AM05 gives trichromium silicide (Pm-3n) a spin moment of Cr of 0.00 μB.
rVV10 gives spinel ZnCr2S4 (Fd-3m) a spin moment of Cr of 2.59 μB.
revPBE predicts that spinel ZnCr2Se4 has a spin moment of Cr of 2.87 μB. When ZnCr2Se4 (Fd-3m) is measured, the ordered moment is 3.04 μB (for Cr, 1.5 K, powder neutron diffraction).
revPBE+D3 gives Cr5Ge3 (I4/mcm) a spin moment of Cr of 0.76 μB.
BLYP predicts that chromous chloride (Pnnm) (remark: it relaxed far from the starting structure) has a spin moment of Cr of 3.32 μB. Measurements on CrCl2 (Pnnm) find an ordered moment of 3.68 μB (for Cr, 4.2 K).
optB88-vdW predicts that chromium germanium carbide MAX phase (P6_3/mmc) has a spin moment of Cr of 0.77 μB.
RPBE gives Sr3Cr2O8 (R-3m) a spin moment of Cr of 0.74 μB.
MS2 predicts that orthorhombic chromium monoboride has a spin moment of Cr of 0.43 μB.
PBE0 predicts that Sc3CrO6 (R-3) has a spin moment of Cr of 2.47 μB.
BEEF-vdW predicts that chromium trichloride (C2/m) has a spin moment of Cr of 2.75 μB. When CrCl3 (hexagonal) is measured, the ordered moment is 2.7 μB (for Cr, neutron diffraction).
DFT (PBEsol) gives chromium(II) orthosilicate (Fddd) (remark: it relaxed far from the starting structure) a spin moment of Cr of 1.55 μB.
vdW-DF3-opt2 gives Cr5Si3 (I4/mcm) a spin moment of Cr of 0.00 μB and a spin moment of Si of 0.00 μB.
optB86b-vdW predicts that FeSi-type chromium monosilicide has a spin moment of Cr of 0.00 μB.
MS2 predicts that Cr3Ir (Pm-3n) has a spin moment of Cr of 1.40 μB.
r2SCAN-L predicts that dichromium nitride (P-31m) has a spin moment of Cr of 1.57 μB.
DFT (LDA) gives spinel cadmium chromite (Fd-3m) a spin moment of Cr of 2.27 μB.